{"formula": "ZrNi6Al", "sg": "P4/mmm", "case": "-3% biaxial strain in the (110) plane", "xc": "DFT-r2SCAN", "DOS within ~0.2 eV of EF [states/eV per atom]": 0.638, "strain energy [meV per atom]": 23.33, "mean biaxial stress (tension positive) [GPa]": -10.65}
{"formula": "Al2B", "sg": "R-3m, #166", "xc": "BLYP", "E_form [eV/atom]": 0.0}
{"formula": "LuCo2Ge2", "sg": "I4/mmm", "case": "+3% uniaxial strain along [001], other dimensions held", "xc": "DFT-HSE06", "remark": "without LO-TO splitting", "highest Γ-point phonon frequency [cm⁻¹]": 315}
{"formula": "Nb2BSb", "sg": "P63/mmc", "xc": "DFT-PBEsol", "bulk resistivity at room temperature [μΩ·cm]": 22}
{"formula": "Sr2CdO3", "sg": "Immm, #71", "xc": "PBEsol+U", "electron effective mass [m_0]": 0.36}
{"formula": "Cd2Hg3S2Te3", "sg": "R3m, #160", "xc": "PBE0", "calculated lowest direct bandgap [eV]": 0.391}
{"formula": "MgZnHg2S4", "sg": "I-42m", "xc": "DFT-r2SCAN", "cell volume per atom [Å^3/atom]": 23}
{"formula": "BaCdSe2", "sg": "P63/mmc", "xc": "DFT (LDA)", "calculated lowest direct bandgap [eV]": 0.796}
{"formula": "Sr2AlAsO6", "sg": "Fm-3m, #225", "case": "+2% axial strain in the [111] direction", "xc": "DFT-r2SCAN", "ε(0)": 19}
{"formula": "Ti3Mo4", "sg": "R-3m, #166", "xc": "DFT-r2SCAN", "bulk resistivity at room temperature [μΩ·cm]": 43}
{"formula": "cubic ReO3", "xc": "DFT (LDA)", "cell volume per atom [Å^3/atom]": 13, "experiment": "volume = 13.02 Å³/atom (diffraction)"}
{"formula": "Y6C3Se2S", "sg": "C2/m, #12", "case": "under biaxial strain of +1.5% in the (001) plane, other dimensions fixed", "xc": "DFT-PBEsol", "frequency of the lowest Γ-point optical mode (negative values denote imaginary frequencies) [cm⁻¹]": 116.4}
{"formula": "Sc2Si4O11", "sg": "P-1, #2", "xc": "r²SCAN+rVV10", "E_form [eV/atom]": -3.2}
{"formula": "Mg2CdZn2O5", "sg": "R-3m, #166", "xc": "DD-r²SCANH", "calculated lowest direct bandgap [eV]": 4.042}
{"formula": "Au3AgNi2", "sg": "P4/mmm, #123", "xc": "MACE-MPA-0 (machine-learned potential)", "K0 [GPa]": 132}
{"formula": "B2NP", "sg": "P-4m2", "xc": "DFT-r2SCAN", "ε(0)": 10}